First-principles data

MACE-MPA-0 (machine-learned potential) gives orthorhombic ordered Hf₀.₅Ti₀.₅Si (space group Cmmm) a formation energy of -0.48 eV/atom. SevenNet-l3i5 (machine-learned potential) predicts that orthorhombic HfZrTi₂O₈ (space group C222) has a volume of 13.1 Å³/atom. PET-OMAD-S+D3(BJ) (machine-learned potential) predicts that rhombohedral Cs₂LiInCl₆ (space group R3̄m) ((0001) biaxial strain, ε = +0.8%) has a volume of 26.1 Å³/atom. When unstrained Cs2LiInCl6 (R-3m) is measured, the volume is 28.02 Å³/atom (diffraction). GW (G0W0 from PBE) predicts that triclinic SnSeS (space group P1) has a calculated band gap of 1.25 eV. As measured, SnSeS (alloy, P-3m1) has a band gap of 1.59 eV (nanostructure, diffuse reflectance). HSE06@PBE gives rhombohedral LaYAl₂O₆ (space group R32) (under uniaxial strain of +1% in the [0001] direction, other dimensions fixed) a calculated smallest direct gap of 6.758 eV. MACE-MPA-0 (machine-learned potential) predicts that trigonal PbGeSi (space group P3m1) has a formation energy of 0.28 eV/atom. RPBE gives hexagonal ZnTe (space group P6₃mc) a volume of 30.6 Å³/atom. Measurements on ZnTe (F-43m) find a volume of 28.08 Å³/atom (diffraction). DFT-PBE predicts that orthorhombic Na₂AgCuO₄ (space group Amm2) (+1.5% biaxial strain in (100), no Poisson relaxation) has a mean distance to the nearest neighbour of 2.022 Å, a shortest distance from Na to its first shell of neighbours of 2.387 Å and a longest distance from Na to its first shell of neighbours of 2.642 Å. DFT-PBE gives orthorhombic CaCl2 (space group Pnnm) (+1.2% biaxial strain in the (010) plane) (remark: doubtful: the cell may not be fully relaxed; without LO-TO splitting) a highest zone-center phonon frequency of 238 cm-1. DFT-r2SCAN gives monoclinic In₈TeSSe₆ (space group Cm) ((100) biaxial strain, ε = +0.8%) a hole mass (harmonic mean over directions) of 0.213 m_e. DFT-PBE gives rock-salt CsH (space group Fm3̄m) a bulk modulus of 9 GPa. In the lab, it shows a bulk modulus of 8 GPa (powder, high-pressure X-ray diffraction). DFT-PBE gives LaAl2P (space group P6222) a volume of 22.1 Å³/atom.